r2SCAN+rVV10 gives Ba2AgS2Br2 (I4/mmm) a mean atomic volume of 29 Å3/atom.
r2SCAN meta-GGA predicts that CsB3O5 (P41212) has a mean atomic volume of 16 Å3/atom. In experiments on CsB3O5 (P212121), the volume is 13.49 Å³/atom (diffraction).
r2SCAN meta-GGA predicts that Ti2NbO2N3 (Cmc21) has a mean atomic volume of 12 Å3/atom.
r2SCAN+rVV10 predicts that TlPbTe2Cl2 (Cmcm) has a mean atomic volume of 30 Å3/atom.
r2SCAN+rVV10 gives NaSrAsTe3 (P1) a mean atomic volume of 34 Å3/atom.
r2SCAN+rVV10 predicts that CsNa2Cu3As2 (R-3m) has a mean atomic volume of 23 Å3/atom.
r2SCAN+rVV10 gives Ba2SrSbN (Cmcm) a mean atomic volume of 31 Å3/atom.
r2SCAN meta-GGA predicts that BiInSe2 (R-3m) has a mean atomic volume of 29 Å3/atom.
r2SCAN meta-GGA predicts that BaThN2 (P63/mmc) has a mean atomic volume of 20 Å3/atom.
r2SCAN meta-GGA predicts that half-Heusler yttrium palladium bismuthide has a mean atomic volume of 25 Å3/atom.
DFT (PBEsol) predicts that BaHf2N3 (I4/mmm) has a mean atomic volume of 16 Å3/atom.
r2SCAN meta-GGA predicts that CsKAu (Cmcm) has a mean atomic volume of 50 Å3/atom.
r2SCAN meta-GGA gives CsNbMoN4 (P31c) a mean atomic volume of 21 Å3/atom.
optB86b-vdW predicts that Tl5SbO4 (P2/m) has a mean atomic volume of 21 Å3/atom.
r2SCAN meta-GGA gives ZrPtSi (Pnma) a mean atomic volume of 16 Å3/atom. In the lab, it shows a volume of 16.17 Å³/atom (295 K, diffraction).
r2SCAN+rVV10 gives ThSb2N (I4/mmm) a mean atomic volume of 27 Å3/atom.
r2SCAN meta-GGA gives NbCuGe2 (P4/nmm) a mean atomic volume of 15 Å3/atom.
r2SCAN meta-GGA predicts that CsNi2Sb2 (C2/m) has a mean atomic volume of 28 Å3/atom.
r2SCAN+rVV10 gives PdZrSe2S2 (R-3m) a mean atomic volume of 23 Å3/atom.
r2SCAN meta-GGA predicts that Sm2O2(CN2) (P-3m1) has a mean atomic volume of 15 Å3/atom.
r2SCAN meta-GGA predicts that YPaAl2C3 (Pmn21) has a mean atomic volume of 14 Å3/atom.
r2SCAN meta-GGA predicts that Zr2CSb (P63/mmc) has a mean atomic volume of 18 Å3/atom.
r2SCAN meta-GGA gives SrTl2Ga2 (I4/mmm) a mean atomic volume of 26 Å3/atom.
r2SCAN meta-GGA predicts that InHBr2 (Immm) has a mean atomic volume of 25 Å3/atom.
r2SCAN meta-GGA gives Ti3Be2B4C2 (P-3m1) a mean atomic volume of 8 Å3/atom.
r2SCAN meta-GGA gives CaB2O4 (I-4) a mean atomic volume of 9 Å3/atom. In the lab, CaB2O4 (Pccn) shows a volume of 10.35 Å³/atom (diffraction).
r2SCAN meta-GGA gives MgV5H6 (C2/m) a mean atomic volume of 9 Å3/atom.
HSE06 hybrid DFT predicts that Li3AuTe2 (Ibam) has a mean atomic volume of 25 Å3/atom.
r2SCAN+U gives CaCo2O4 (P2/m) a mean atomic volume of 11 Å3/atom.
r2SCAN meta-GGA gives SrGa (Cmcm) a mean atomic volume of 31 Å3/atom.
r2SCAN meta-GGA gives Sr2GaSiC6 (P-6m2) a mean atomic volume of 15 Å3/atom.
DFT (PBEsol) gives CsPoF5 (P4mm) a mean atomic volume of 24 Å3/atom.